Computed values

A15 IrMo₃, +2% [111] uniaxial strain by PET-OMat-S (machine-learned potential) → volume 15.5 Å^3/atom
double perovskite ScBa₂SbO₆, biaxially strained by +1.5% in the (001) plane by DFT-PBEsol → volume 14.0 Å^3/atom
Au₄Ag₄SeS₃ (space group Cm, monoclinic) by DFT-HSE06 → volume 25.3 Å^3/atom
Ag₂RuW (space group Ama2, orthorhombic) by r²SCAN+D3(BJ)-ATM → formation enthalpy 0.58 eV atom⁻¹
rhombohedral LaFeO3 (space group R-3c), +2.4% biaxial strain in the (0001) plane, other dimensions held by DFT-r2SCAN → maximum spin magnetic moment on a single atom 4.092 μB, strain energy 17.64 meV atom⁻¹, average of the two in-plane principal stresses (tension taken as positive) 9.366 GPa; vs experimental value: unstrained LaFeO3 (Pnma): ordered moment 4.6 μB (for Fe)
Bi₃AuCo (space group P2₁/m, monoclinic) by DFT-PBEsol → density of states within about 0.2 eV of the Fermi energy 0.577 states/eV per atom, G_Hill 20.65 GPa, Young's modulus (Voigt–Reuss–Hill average) 55.81 GPa, ν_VRH 0.351, longitudinal wave speed c_L in a polycrystal 2.706 km/s, isotropic aggregate V_S 1.296 km/s
CeCoGe3 (space group I4mm), -0.5% uniaxial strain along [100] by DFT-r2SCAN → density of states within about 0.2 eV of the Fermi energy 0.975 states/eV per atom, strain energy 0.236 meV atom⁻¹, uniaxial stress (tension positive) -0.803 GPa
Zn₂SrCs₂SeS₃ (space group Cm, monoclinic) by DFT-PBEsol → bulk modulus B_0 28 GPa
Zn₂Pt₂Rh₂NbTi (space group C222, orthorhombic) by DFT-PBEsol → calculated energy gap 0.00 eV
Y₂Pd₂PBiO₂ (space group P4mm, tetragonal) by DFT-r2SCAN → lowest zone-center optical phonon frequency (negative if imaginary) 47.50 cm⁻¹
HgMgS₂ (space group R3m, rhombohedral) by DFT-r2SCAN → volume 24.3 Å^3/atom
Hg3ZnSTe3 (space group R3m) by DFT (LDA) → volume 29.9 Å^3/atom
Ga₂AgAu₂Lu (space group P3̄m1, trigonal) by DFT-PBEsol → elastic modulus C33 117.7 GPa, elastic modulus C44 29.01 GPa, intraband plasma frequency ω_p (isotropic average) 6.345 eV, Drude plasma frequency for light polarized in the basal plane 6.119 eV, Drude plasma frequency for light polarized along c 6.773 eV, direction-averaged ρλ 10.43 10⁻¹⁶ Ω m²
ReMo₂SSe₅ (space group Cm, monoclinic) by mBEEF (remark: doubtful: it includes the strain energy of another functional's geometry) → formation enthalpy -0.41 eV atom⁻¹
Sr₄GeS₅ (space group I4, tetragonal) by optB88-vdW (remark: doubtful) → hole effective mass m_h* harmonically averaged over directions 1.459 m₀
Cd₂PbRb₂Se₄ (space group C2/m, monoclinic), +3% strain along [010], no Poisson relaxation by r²SCAN+rVV10 → strain energy 4.579 meV atom⁻¹, uniaxial stress (tension positive) 1.555 GPa
MgZnSn2As4 (space group I-4), +2% biaxial strain in the (100) plane by DFT (LDA) → volume 26.5 Å^3/atom
MnCd₂S₃ (space group P6₃mc, hexagonal) by DFT-PBEsol (remark: not the ground state; without LO-TO splitting) → highest optical phonon frequency at Γ 322 cm⁻¹
Al2TeSe (space group P-6m2) by r²SCAN+D3(BJ) → lowest zone-center optical phonon frequency (negative if imaginary) 19.23 cm⁻¹
CdFrICl₂ (space group P4/mmm, tetragonal) by optPBE-vdW → isotropic aggregate V_S 1.589 km/s, Debye temperature Θ_D from the average sound velocity 161.3 K
Ti₃S₅Se (space group P3m1, trigonal) by DFT (LDA) (remark: doubtful: it includes the strain energy of another functional's geometry) → formation enthalpy -1.25 eV atom⁻¹
InSb-I, +2.4% [110] uniaxial strain by PET-MAD-S 1.6 (machine-learned potential) (remark: without LO-TO splitting) → highest optical phonon frequency at Γ 175 cm⁻¹; vs experimental value: unstrained InSb (zinc blende, F-43m): highest zone-centre phonon 180 cm⁻¹ (Raman spectroscopy)
ZrV4W (space group F-43m) by DFT-r2SCAN → density of states within about 0.2 eV of the Fermi energy 1.477 states/eV per atom
Fr2NbSeBr5 (space group I4mm) by r²SCAN+D3(BJ)-ATM → volume 35.7 Å^3/atom
SrS₂ (space group C2/c, monoclinic) by DFT-PBEsol → volume 24.6 Å^3/atom
Li₃NaB₂F₁₀ (space group C2/m, monoclinic), biaxially strained by +0.5% in the (001) plane by HISS (remark: without LO-TO splitting) → highest optical phonon frequency at Γ 1132 cm⁻¹
MoI₃ (space group C2/m, monoclinic) by BEEF-vdW → maximum spin magnetic moment on a single atom 2.425 μB
Zn₂AgY₃ (space group P3̄m1, trigonal) by DFT (LDA) → volume 21.5 Å^3/atom
GaAgGeSe₄ (space group I4̄, tetragonal) by DFT-HSE06 → elastic modulus C13 27.86 GPa, elastic modulus C33 50.42 GPa, elastic modulus C44 26.77 GPa, ν_VRH 0.258, longitudinal wave speed c_L in a polycrystal 3.316 km/s, isotropic aggregate V_S 1.895 km/s
CaAuAlSi2 (space group I-4m2) by HSE12s (remark: without LO-TO splitting) → highest optical phonon frequency at Γ 467 cm⁻¹
K2CdSnS4 (space group C2) by PET-OMAD-S+D3(BJ) (machine-learned potential) → formation enthalpy -0.96 eV atom⁻¹
PtGaGe (space group F-43m) by OFR2 → volume 17.5 Å^3/atom